DFT results

compound; space group; case; experiment; theory; remark; result
Cu2InMgZr8; I4/mmm, No. 139; -; -; MACE-MPA-0 (machine-learned potential); -; volume per atom 21.1 A^3/atom
GeZr; Fm-3m, No. 225; -; -; DFT-r2SCAN; -; volume per atom 20.5 A^3/atom
CdK2SiTe4; I-42m, No. 121; -; -; WC; without LO-TO splitting; maximum zone-center phonon frequency (no LO-TO splitting) 334 1/cm
Cs2Li2SeTe; P4mm, No. 99; -; -; DFT-HSE06; -; calculated band-gap energy 3.11 eV
AuNi2; Fd-3m, No. 227; -; -; DFT-r2SCAN; -; "a 6.716 Å; mass density 13.79 g/cc; mean nearest-neighbour distance 2.511 Å"
PdPtSb2; P-3m1, No. 164; -; -; DFT-HSE06; -; "density of states within about 0.4 eV of the Fermi energy 0.362 states/eV per atom; Γ-point frequency of the computational cell's topmost phonon branch 184.7 1/cm"
Ge2Ti; I4/mmm, No. 139; -; -; RPA@r2SCAN; -; formation energy from the elements -0.20 eV atom⁻¹
Sn3Ge2Si3; P3m1; at 0.5 GPa; -; DFT-r2SCAN; without LO-TO splitting; maximum zone-center phonon frequency (no LO-TO splitting) 374 1/cm
C2N2TaZr3; P-6m2, No. 187; -; -; DFT-HSE06; doubtful: it includes the strain energy of another functional's geometry; formation energy from the elements -1.29 eV atom⁻¹
Al2SSe2; Imm2, No. 44; -; -; DFT-r2SCAN; -; compression modulus 33 GPa
AlMoNbW; P4mm, No. 99; -; -; vdW-DF3-opt1; doubtful; average electron speed at the Fermi level 2.872 10⁵ m/s
In2B6N5P3; P3m1; -; -; DFT (LDA); doubtful: it includes the strain energy of another functional's geometry; formation energy from the elements -0.21 eV atom⁻¹
Cs2La2SSe3; P3m1, No. 156; -; -; PET-MAD-S 1.6 (machine-learned potential); -; "shear modulus (VRH average) 20.71 GPa; VRH Young's modulus 51.53 GPa; elastic stiffness coefficient c11 64.11 GPa; elastic stiffness coefficient c12 20.05 GPa; elastic stiffness coefficient c13 18.96 GPa; elastic stiffness coefficient c33 58.51 GPa"
Co2FeSi; Fm-3m; +2.25% biaxial strain in the (001) plane; -; PBEsol+DMFT; -; calculated band-gap energy 0.00 eV
InPtTiZn; F-43m, No. 216; -; -; DFT-PBEsol; -; "free-carrier plasma energy averaged over all directions 4.066 eV; directionally averaged resistivity–mean free path product 13.47 10⁻¹⁶ Ω m²; Poisson's ratio from the Hill-averaged bulk and shear moduli 0.423"
O2Si; C2, No. 5; (010)-plane biaxial strain: -1.6%; -; DFT-PBEsol; -; lowest zone-center optical phonon frequency (negative if imaginary) 38.09 1/cm
Al2GeMgN4; I-42m, No. 121; -; -; DFT-PBEsol; -; "shear modulus (VRH average) 98.86 GPa; VRH Young's modulus 250.7 GPa; elastic stiffness coefficient c11 262.9 GPa; elastic stiffness coefficient c12 129.9 GPa; elastic stiffness coefficient c13 150.2 GPa"
Ac2Cs2SSe3; Pm, No. 6; -; -; PET-OMat-S (machine-learned potential); -; "polycrystalline transverse sound velocity 1.756 km/s; Debye temperature (elastic) 172.2 K"
Br6PdRa; R-3m, No. 166; -; -; PET-MAD-S 1.6 (machine-learned potential); -; volume per atom 32.2 A^3/atom
Ga3Ge2Ti3Zn; P-62m, No. 189; -; -; rSCAN; doubtful: it includes the strain energy of another functional's geometry; formation energy from the elements -0.29 eV atom⁻¹
HfP4Ti3; Pm-3m, No. 221; -; -; DFT-HSE06; -; volume per atom 16.0 A^3/atom
Al3BP3As; Pmm2; -1.5% biaxial strain in the (001) plane; -; DFT-r2SCAN; -; lowest zone-center optical phonon frequency (negative if imaginary) 95.89 1/cm
N2OTaY; Fmm2, No. 42; keeping the LaTaN2O lattice; unstrained N2OTaY (alloy, Pnma): band gap 2.1 eV (diffuse reflectance); DFT-HSE06; -; calculated direct gap E_g,dir 2.933 eV
hexagonal GeMn3; -; (11-20)-plane biaxial strain: -1.2%; unstrained GeMn3 (D0_19, P63/mmc): ordered moment 2.4 μB (for Mn, 77 K, composition Mn3.4Ge); DFT-PBEsol; -; "density of states within about 0.2 eV of the Fermi energy 1.276 states/eV per atom; spin polarization ratio near the Fermi energy 51.68 %; maximum site-projected spin moment 1.439 μ_B; energy relative to the unstrained structure 3.427 meV atom⁻¹; direction-averaged in-plane stress σ_ip (positive for tension) -3.993 GPa"